[PET-OMAD-S (machine-learned potential)] ordered Ga0.8Al0.2N in No. 82 (remark: without LO-TO splitting): maximum zone-center phonon frequency (no LO-TO splitting) = 687 cm-1
[PBEsol] LiPN2 in I-42d (remark: without LO-TO splitting): maximum zone-center phonon frequency (no LO-TO splitting) = 1037 cm-1
[r2SCAN+D3(BJ)-ATM] LiVF6 in No. 225 (remark: without LO-TO splitting): maximum zone-center phonon frequency (no LO-TO splitting) = 700 cm-1
[r2SCAN+rVV10] PbSe in No. 139, P = 2 GPa (remark: without LO-TO splitting): maximum zone-center phonon frequency (no LO-TO splitting) = 160 cm-1
[r²SCAN] ordered Ga0.25Al0.75P0.25As0.75 in No. 8 (remark: without LO-TO splitting): maximum zone-center phonon frequency (no LO-TO splitting) = 418 cm-1
[HSE06] ordered Rb2S0.5Se0.5 in No. 123, (001) in-plane biaxial strain of +1% (remark: without LO-TO splitting): maximum zone-center phonon frequency (no LO-TO splitting) = 151 cm-1
[HSE06] Rh2In3 in No. 164, -2.4% [0001] uniaxial strain, lateral dimensions fixed (remark: without LO-TO splitting): maximum zone-center phonon frequency (no LO-TO splitting) = 220 cm-1
[r²SCAN] IrNiIn4 in No. 123 (remark: without LO-TO splitting): maximum zone-center phonon frequency (no LO-TO splitting) = 180 cm-1
[r²SCAN] Hf2AlN3 in Immm (remark: without LO-TO splitting): maximum zone-center phonon frequency (no LO-TO splitting) = 664 cm-1
[HSE06] HfRu2B2 in I4/mmm, at 4 GPa (remark: without LO-TO splitting): maximum zone-center phonon frequency (no LO-TO splitting) = 490 cm-1
[PBEsol] BaSrLa2Pt8 in Immm (remark: without LO-TO splitting): maximum zone-center phonon frequency (no LO-TO splitting) = 193 cm-1
[PBEsol] CoAl4 in R-3m (remark: without LO-TO splitting): maximum zone-center phonon frequency (no LO-TO splitting) = 355 cm-1
[HSE06+D3(BJ)] NbS2 in No. 160, in the NbSe2 lattice (remark: without LO-TO splitting): maximum zone-center phonon frequency (no LO-TO splitting) = 392 cm-1 [experimental value: unstrained NbS2 (3-layer polytype, R3m): highest zone-centre phonon 450 cm⁻¹ (Raman spectroscopy)]
[AM05] ordered Mg0.75Hg0.25Te in No. 215, +1.5% uniaxial strain parallel to [001] (remark: without LO-TO splitting): maximum zone-center phonon frequency (no LO-TO splitting) = 277 cm-1
[MACE-MPA-0 (machine-learned potential)] FeRh2In in No. 225 (remark: without LO-TO splitting): maximum zone-center phonon frequency (no LO-TO splitting) = 196 cm-1
[MACE-MPA-0 (machine-learned potential)] ordered Ti0.5Hf0.5C in No. 166 (remark: without LO-TO splitting): maximum zone-center phonon frequency (no LO-TO splitting) = 687 cm-1